Q: What does r2SCAN give for ZnGa2S2Te2 [P1]?
A: The volume is 26 Å3/atom.

Q: What does LDA give for CoAsO4 [C2/m] (at 6 GPa)?
A: The volume is 9 Å3/atom.

In the lab, InMg (P4/mmm) shows a volume of 23.03 Å³/atom (diffraction).
Q: What does AM05 give for CuAu-type InMg?
A: The volume is 23 Å3/atom.

Q: What does PET-MAD-S 1.6 (machine-learned potential) give for Cd₂SSe₃Zn₂ [No. 38]?
A: The volume is 25 Å3/atom.